Crystal, Symmetry, System, Functional, Remark, Result, expt.
SrPb, P21/m, -, GGA-PBE, -, mean atomic volume 37 Å³ per atom, SrPb (Cmcm): volume 35.66 Å³/atom (diffraction)
NiCu2, Immm, "(010) surface, 10.6 Å film", GGA-PBEsol, -, surface formation energy 2.2 J m-2, -
Zr2TaTiSi8, Cm, -, revPBE, -, density of electronic states g(E) within roughly 0.4 eV on either side of the Fermi level 0.356 states/eV per atom, -
trigonal Cd3MgO6Zn2, "P3m1, No. 156", "point defect v_O× (site 3 of 6), 36 atoms per supercell", GGA-PBEsol, -, calculated E_LUMO − E_HOMO 0.034 eV, -
trigonal InN3Sc2(10-10) surface, "P-3m1, No. 164", 11.2 Å slab, rev-vdW-DF2, doubtful: it includes the strain energy of another functional's geometry, surface formation energy 3.0 J m-2, -
orthorhombic Ga2InN3(010) surface, "Imm2, No. 44", 10.0 Å slab, GGA-PBE, -, average nearest-neighbour interatomic distance 1.963 Å; film thickness (nucleus to nucleus) 8.621 Å; shortest interatomic distance 1.884 Å, -
orthorhombic InN3ScY(010) surface, "Imm2, No. 44", 7.0 Å slab, LDA, doubtful: it includes the strain energy of another functional's geometry, surface formation energy 1.3 J m-2, -
cubic Mo2TaW(110) surface, "Fm-3m, No. 225", 9.0 Å slab, r²SCAN+rVV10, doubtful, density of electronic states g(E) within roughly 0.2 eV on either side of the Fermi level 0.637 states/eV per atom, -